First-principles data

We ran PBEsol on Cu8 Ga4 Mn2 Ti1 Zr1 in I4/mmm and found that its mean atomic volume is 13.3 Å³ per atom. When beta-Li₃TaO₄ (-3% [100] uniaxial strain) is calculated with GLLB-SC, the calculated smallest valence-to-conduction band gap at the same k-point is 7.435 eV. Experimentally, unstrained Li3TaO4 (C2/c) has a smallest direct gap of 4.85 eV (diffuse reflectance). When C8H6N2O2Te4 in P-1 (at 2 GPa) is calculated with rVV10, the mean atomic volume is 13.1 Å³ per atom. We ran r2SCAN on As1 Pd2 Rh2 Sb1 in P4mm (-2% [110] uniaxial strain) and found that its N(E) within ~0.2 eV of E_F is 0.146 states/eV per atom, its total energy per atom referenced to zero strain is 3.905 meV atom⁻¹ and its uniaxial tensile stress (negative in compression) is -3.869 GPa. We ran rigid-ion Morse (force field) on Ba3SrGe2O8 in Amm2 (+3% shear strain between [100] and [010]) and found that its total energy per atom referenced to zero strain is 1.425 meV atom⁻¹ and its shear stress is 1.069 GPa. When Bi1 P1 in P2₁/m (P = 0.5 GPa) is calculated with PBEsol, the calculated electronic band gap is 0.00 eV. We ran PBEsol on Cu4 Pb5 Y2 in I4/mmm and found that its N(E) within ~0.4 eV of E_F is 0.469 states/eV per atom. We ran PBEsol on As1 Bi2 Ca6 N1 in Fm-3m and found that its hole effective mass m_h* harmonically averaged over directions is 0.083 m0. When Cd1 Pb3 S1 Se3 in Amm2 (ordered Amm2 structure) is calculated with M06, the calculated electronic band gap is 1.27 eV. We ran PBEsol on Ni3 Te4 in C2/m (P = 4.5 GPa) and found that its mean atomic volume is 18.8 Å³ per atom. We ran WC on B2SbAs in Cm (+2% uniaxial strain along [100]) and found that its mean atomic volume is 16.2 Å³ per atom. We ran HSE06@PBE on La4 O4 S3 Se1 in Cm (P = 6 GPa) and found that its calculated smallest valence-to-conduction band gap at the same k-point is 2.869 eV.